DFT results

BaCrF6 in R-3m, +1% biaxial strain in the (0001) plane, other dimensions held by DFT (r2SCAN) => mean distance to the nearest neighbour 1.952 Å, shortest distance from Cr to its first shell of neighbours 1.829 Å, longest distance from Cr to its first shell of neighbours 1.829 Å
VW2 in P-3m1 by DFT-PBEsol => resistivity times mean free path, ρλ (mean over directions) 8.338 10⁻¹⁶ Ω m², resistivity times mean free path, ρλ (in the basal plane) 8.692 10⁻¹⁶ Ω m², resistivity times mean free path, ρλ (along c) 7.709 10⁻¹⁶ Ω m², Poisson's ratio (Hill average) 0.318, longitudinal speed of sound in a polycrystal 5.292 km/s, transverse speed of sound in a polycrystal 2.735 km/s
LuScZnIn in I4/mmm, +1.5% biaxial strain in the (110) plane by DFT (r2SCAN) => lattice constant a 4.915 Å, lattice constant c 14.40 Å, density 7.646 g/cm³, mean distance to the nearest neighbour 2.995 Å, shortest distance from In to its first shell of neighbours 3.117 Å, longest distance from In to its first shell of neighbours 3.599 Å
Na2Li2ZrO4 in C2/m by DFT-PBEsol => shear modulus (Hill average) 44.04 GPa, Young's modulus (Hill average) 109.7 GPa, Poisson's ratio (Hill average) 0.245, longitudinal speed of sound in a polycrystal 6.289 km/s, transverse speed of sound in a polycrystal 3.655 km/s
LaAlSe2 in P21, on the lattice of LaGaSe2 by DFT (r2SCAN) => lowest optical phonon at the zone centre (negative if imaginary) 71.60 cm⁻¹
zinc-blende magnesium telluride by AFQMC => volume 33.4 Å³ per atom [lab value: MgTe (P63mc): volume = 32.42 Å³/atom (diffraction)]
BaSrCl4 in R-3m by hybrid DFT (HSE06) => bulk modulus 33 GPa
Cd3ZnSe3Te in Cm, -1.5% uniaxial strain along [100] by DFT (r2SCAN) => calculated smallest direct gap 0.960 eV
indium tantalate (InTaO4) in F-43m by DSH => calculated band gap 8.90 eV
ScPtAu in I4mm by DFT-PBEsol => bulk modulus 153 GPa
CoAlGe in P4/nmm, +2% biaxial strain in the (110) plane by hybrid DFT (HSE06) => density of states within about 0.2 eV of the Fermi level 0.258 states/eV per atom, spin polarisation near the Fermi level -0.73 %, largest spin moment on one atom 0.981 μB, energy relative to the unstrained cell 9.138 meV/atom, mean in-plane stress, positive in tension 5.154 GPa
BaSb2Al2O7 in R32, +2.4% uniaxial strain along [11-20], other dimensions held by DFT (r2SCAN) => mean distance to the nearest neighbour 1.878 Å, shortest distance from Al to its first shell of neighbours 1.717 Å, longest distance from Al to its first shell of neighbours 1.778 Å